Simulation summary

an independent-particle absorption spectrum (r²SCAN, shifted to HSE06's gap) gives NaBr2(ClO2) (C2) (gap: HSE06, wavelength: 589, thickness: 500) a calculated absorption onset relative to the band gap of 0.02 eV, a spread in the absorption edge across light polarizations of 0.11 eV, an α(589 nm) of 0.00 per μm, a photovoltaic efficiency limit for an absorber thickness of 500 nm of 7.4 %, a refractive index n (λ = 589 nm) of 2.09 and a Δn(589 nm) of 1.341.

r²SCAN+rVV10, from the optical spectrum gives mercury(II) oxide (HgO) (I4/mmm) an intraband plasma energy ħω_p of 2.65 eV.

Experiment gives GeNb3S6 (P63/mcm) a volume of 19.47 Å³/atom (diffraction). r²SCAN+rVV10 predicts that GeNb3S6 (P6_3/mcm) has a V/N of 19.5 Å^3/atom.

r²SCAN+rVV10 gives Y3Rh2Si3 (Cmcm) a highest Drude plasma frequency along any direction of 2.82 eV and an intermediate-to-minimum plasma frequency ratio of 1.1.

r²SCAN+rVV10 gives LaCuP2 (P4/nmm) a formation energy from the elements of -1.00 eV atom⁻¹.

Experimentally, TeI (P-1) has a formation enthalpy of -7.95 kJ/mol (α, 298.15 K, vapour pressure). r²SCAN+rVV10 gives alpha-tellurium monoiodide a formation energy from the elements of -0.08 eV atom⁻¹.

PBE predicts that Pb2InSnTe4 (R-3m) has a formation energy from the elements of -0.33 eV atom⁻¹.

r2SCAN predicts that Li2Ag2Al (R-3m) has a net spin moment of 0.00 μB per atom.